Compound; Symmetry; Functional; Remark; Result; measured
K4AuCl3; Pm-3m; DFT (PBEsol); -; "Poisson's ratio ν_H in the Hill approximation 0.278; speed of sound (longitudinal, polycrystalline) 3.062 km/s; polycrystalline transverse sound velocity 1.698 km/s; θ_D from the mean sound velocity 177.3 K"; -
Y2PdSn; Amm2; DFT (PBEsol); -; "Poisson's ratio ν_H in the Hill approximation 0.328; speed of sound (longitudinal, polycrystalline) 4.178 km/s; polycrystalline transverse sound velocity 2.113 km/s; θ_D from the mean sound velocity 243.7 K"; -
Ca2PtP; Amm2; DFT (PBEsol); -; "Poisson's ratio ν_H in the Hill approximation 0.297; speed of sound (longitudinal, polycrystalline) 4.243 km/s; polycrystalline transverse sound velocity 2.281 km/s; θ_D from the mean sound velocity 268.9 K"; -
B2 ScRu; -; PET-OMAD-S (machine-learned potential); -; "Poisson's ratio ν_H in the Hill approximation 0.345; speed of sound (longitudinal, polycrystalline) 5.190 km/s; polycrystalline transverse sound velocity 2.525 km/s; θ_D from the mean sound velocity 336.3 K"; -
ScAu4Sn; F-43m; PET-MAD-S 1.6 (machine-learned potential); -; Poisson's ratio ν_H in the Hill approximation 0.435; -
Tl2SBr6; Fm-3m; PET-OMAD-S (machine-learned potential); -; "Poisson's ratio ν_H in the Hill approximation 0.302; speed of sound (longitudinal, polycrystalline) 2.348 km/s; polycrystalline transverse sound velocity 1.251 km/s; θ_D from the mean sound velocity 136.7 K"; -
RuCuAl2; Cm; DFT (PBEsol); -; "Poisson's ratio ν_H in the Hill approximation 0.341; speed of sound (longitudinal, polycrystalline) 5.855 km/s; polycrystalline transverse sound velocity 2.877 km/s; θ_D from the mean sound velocity 408.0 K"; -
HfCu3S4; P-43m; DFT (PBEsol); -; "Poisson's ratio ν_H in the Hill approximation 0.281; speed of sound (longitudinal, polycrystalline) 3.514 km/s; polycrystalline transverse sound velocity 1.941 km/s; θ_D from the mean sound velocity 235.9 K"; -
ordered Ca0.5Ba0.5TiO3; Amm2; r2SCAN meta-GGA; doubtful: two programs disagree under PBEsol; "Poisson's ratio ν_H in the Hill approximation 0.254; speed of sound (longitudinal, polycrystalline) 6.006 km/s"; -
FrRbTiCl6; F-43m; HSE06 hybrid DFT; -; "Poisson's ratio ν_H in the Hill approximation 0.288; speed of sound (longitudinal, polycrystalline) 2.181 km/s; polycrystalline transverse sound velocity 1.190 km/s; θ_D from the mean sound velocity 124.8 K"; -
Pd7Al; Fm-3m; DFT (PBEsol); -; "Poisson's ratio ν_H in the Hill approximation 0.359; speed of sound (longitudinal, polycrystalline) 5.034 km/s; polycrystalline transverse sound velocity 2.362 km/s; θ_D from the mean sound velocity 325.3 K"; -
Ca3SiO5; P-43m; DFT (PBEsol); -; "Poisson's ratio ν_H in the Hill approximation 0.323; speed of sound (longitudinal, polycrystalline) 7.327 km/s; polycrystalline transverse sound velocity 3.746 km/s; θ_D from the mean sound velocity 524.7 K"; -
PtPdCo4; F-43m; EAM (force field); -; "Poisson's ratio ν_H in the Hill approximation 0.340; speed of sound (longitudinal, polycrystalline) 5.057 km/s; polycrystalline transverse sound velocity 2.490 km/s; θ_D from the mean sound velocity 360.1 K"; -
HfTi3CN3; Pm-3m; DFT (PBEsol); -; "Poisson's ratio ν_H in the Hill approximation 0.212; speed of sound (longitudinal, polycrystalline) 8.476 km/s; polycrystalline transverse sound velocity 5.125 km/s; θ_D from the mean sound velocity 781.8 K"; -
ordered Mg0.5Cd0.5Ga2O4; F-43m; DFT (PBEsol); -; "Poisson's ratio ν_H in the Hill approximation 0.334; speed of sound (longitudinal, polycrystalline) 6.646 km/s; polycrystalline transverse sound velocity 3.320 km/s; θ_D from the mean sound velocity 499.2 K"; -
Mg6PbO8; Fm-3m; PBEsol+D3(BJ); -; "Poisson's ratio ν_H in the Hill approximation 0.219; speed of sound (longitudinal, polycrystalline) 7.125 km/s; polycrystalline transverse sound velocity 4.274 km/s; θ_D from the mean sound velocity 644.3 K"; -
B1 yttrium phosphide; -; DFT (PBEsol); -; "Poisson's ratio ν_H in the Hill approximation 0.221; speed of sound (longitudinal, polycrystalline) 6.215 km/s; polycrystalline transverse sound velocity 3.719 km/s; θ_D from the mean sound velocity 437.4 K"; -
TaRhGe; F-43m; DFT (PBEsol); -; "Poisson's ratio ν_H in the Hill approximation 0.331; speed of sound (longitudinal, polycrystalline) 5.151 km/s; polycrystalline transverse sound velocity 2.589 km/s; θ_D from the mean sound velocity 334.9 K"; -
CsVCl6; F-43m; DFT (PBEsol); -; "Poisson's ratio ν_H in the Hill approximation 0.354; speed of sound (longitudinal, polycrystalline) 1.839 km/s; polycrystalline transverse sound velocity 0.874 km/s; θ_D from the mean sound velocity 92.75 K"; -
Ga4AsBi3; P-43m; HISS; -; "Poisson's ratio ν_H in the Hill approximation 0.239; speed of sound (longitudinal, polycrystalline) 3.718 km/s; polycrystalline transverse sound velocity 2.176 km/s; θ_D from the mean sound velocity 234.2 K"; -
TaPtCu4; F-43m; HSE06 hybrid DFT; -; "Poisson's ratio ν_H in the Hill approximation 0.302; speed of sound (longitudinal, polycrystalline) 4.907 km/s; polycrystalline transverse sound velocity 2.614 km/s; θ_D from the mean sound velocity 370.6 K"; -
KCaIrH6; F-43m; HSE06 hybrid DFT; -; "Poisson's ratio ν_H in the Hill approximation 0.276; speed of sound (longitudinal, polycrystalline) 4.002 km/s; polycrystalline transverse sound velocity 2.228 km/s; θ_D from the mean sound velocity 323.4 K"; -
Sr3GaO; Pm-3m; DFT-LDA; -; "Poisson's ratio ν_H in the Hill approximation 0.289; speed of sound (longitudinal, polycrystalline) 4.163 km/s; polycrystalline transverse sound velocity 2.267 km/s; θ_D from the mean sound velocity 257.3 K"; -
K2TiNbO6; Fm-3m; DFT (PBEsol); -; "Poisson's ratio ν_H in the Hill approximation 0.249; speed of sound (longitudinal, polycrystalline) 8.549 km/s; polycrystalline transverse sound velocity 4.942 km/s; θ_D from the mean sound velocity 707.0 K"; -
Nb3Au; Pm-3n; PET-OMAD-S (machine-learned potential); -; "Poisson's ratio ν_H in the Hill approximation 0.359; speed of sound (longitudinal, polycrystalline) 4.700 km/s; polycrystalline transverse sound velocity 2.201 km/s; θ_D from the mean sound velocity 285.2 K"; Debye temperature 253 K (by calorimetry)
calcium fluorosilicate; Fm-3m; DFT (PBEsol); -; "Poisson's ratio ν_H in the Hill approximation 0.318; speed of sound (longitudinal, polycrystalline) 6.564 km/s; polycrystalline transverse sound velocity 3.388 km/s; θ_D from the mean sound velocity 455.3 K"; -
Cu6MgAl; Fm-3m; DFT (PBEsol); -; "Poisson's ratio ν_H in the Hill approximation 0.349; speed of sound (longitudinal, polycrystalline) 5.152 km/s; polycrystalline transverse sound velocity 2.479 km/s; θ_D from the mean sound velocity 359.1 K"; -
Hf2MoFe; Fm-3m; HSEsol; -; "Poisson's ratio ν_H in the Hill approximation 0.335; speed of sound (longitudinal, polycrystalline) 4.511 km/s; polycrystalline transverse sound velocity 2.247 km/s; θ_D from the mean sound velocity 296.1 K"; -
Ti6PdSn; Pm-3; DFT (PBEsol); -; "Poisson's ratio ν_H in the Hill approximation 0.312; speed of sound (longitudinal, polycrystalline) 5.718 km/s; polycrystalline transverse sound velocity 2.990 km/s; θ_D from the mean sound velocity 392.1 K"; -
TaMoW2; Fm-3m; HISS; -; "Poisson's ratio ν_H in the Hill approximation 0.326; speed of sound (longitudinal, polycrystalline) 5.235 km/s; polycrystalline transverse sound velocity 2.660 km/s; θ_D from the mean sound velocity 351.7 K"; -
TaIrSi; F-43m; BLYP; -; "Poisson's ratio ν_H in the Hill approximation 0.324; speed of sound (longitudinal, polycrystalline) 5.003 km/s; polycrystalline transverse sound velocity 2.554 km/s; θ_D from the mean sound velocity 323.7 K"; -
HfCo3B; Pm-3m; HSE06 hybrid DFT; -; "Poisson's ratio ν_H in the Hill approximation 0.285; speed of sound (longitudinal, polycrystalline) 6.088 km/s; polycrystalline transverse sound velocity 3.336 km/s; θ_D from the mean sound velocity 497.7 K"; -